First-principles data

| Formula | Symmetry | Method | max. atomic-sphere spin moment ms [μB] | Energy of the lowest competing magnetic order relative to the lowest altermagnetic order [meV per magnetic atom] | observed |
|---|---|---|---|---|---|
| ytterbium iron germanide YbFe6Ge6 | No. 191 | r2SCAN meta-GGA | 2.56 | -316 | ordered moment 1.72 μB (for Fe, 1.5 K, powder neutron diffraction) |